Simulation summary

Calculations on In2GaPSb2 (I-4m2) (+2% [001] uniaxial strain, lateral dimensions fixed) with revTPSS yield a theoretical energy gap of 0.00 eV.

Calculations on titanium(III) oxide chloride (TiOCl) (Pmmn) ((001) in-plane biaxial strain of -3%) with rVV10 yield a theoretical energy gap of 0.00 eV. In the lab, unstrained TiOCl (orthorhombic FeOCl type, Pmmn) shows a band gap of 2.0 eV (optical spectroscopy).

With PBE, we obtain for Mg2ZrTiO6 (P4/mmm) a theoretical energy gap of 1.02 eV.

With B3LYP, we obtain for Ru4GeSi3 (R3) (remark: doubtful: the step to a band edge, which was taken from another method's bands, may not hold here) a theoretical energy gap of 1.06 eV.

With PBEsol, we obtain for Cd4S3Se (Pmm2) (+1.6% biaxial strain in the (001) plane) a theoretical energy gap of 0.78 eV.

With PBEsol+SOC, we obtain for CuAl (R-3m) a theoretical energy gap of 0.00 eV. In experiments on CuAl (C2/m), the band gap is 0 eV (metallic, no gap).

Calculations on GaBiO4 (P3_121) ((0001) in-plane biaxial strain of -1.5%) with PBE yield a theoretical energy gap of 0.97 eV.

With LDA, we obtain for Zn2SSe (P3m1) a theoretical energy gap of 1.63 eV.

Calculations on BaCaZr2O6 (Amm2) with HSE06@PBE yield a theoretical energy gap of 5.31 eV.

Calculations on 3R-tungsten disulphide (R3m) (under uniaxial strain of -1% in the [0001] direction) with HSE06@PBE yield a theoretical energy gap of 1.29 eV. As measured, unstrained WS2 (3R, R3m) has an optical gap of 2.07 eV.

With r2SCAN, we obtain for KCeIrO4 (I4mm) a theoretical energy gap of 0.00 eV.

Calculations on HfVGeO6 (P3m1) (at a pressure of 10 GPa) with LDA yield a theoretical energy gap of 0.00 eV.

With PBEsol, we obtain for AlAg (C2/m) a theoretical energy gap of 0.00 eV.

With WC, we obtain for La2NBr3 (Ibam) (at a pressure of 3 GPa) a theoretical energy gap of 2.82 eV.

Calculations on 2H-WSSe (P6_3mc) ((0001)-plane biaxial strain: +2%, cell clamped out of plane) with GW (G0W0 from PBE) yield a theoretical energy gap of 1.16 eV. In experiments on WSSe (P3m1), the optical gap is 1.84 eV (film, 1 layer, photoluminescence band centre).

With HSEsol, we obtain for SnBi2Te4 (I-4m2) a theoretical energy gap of 0.00 eV.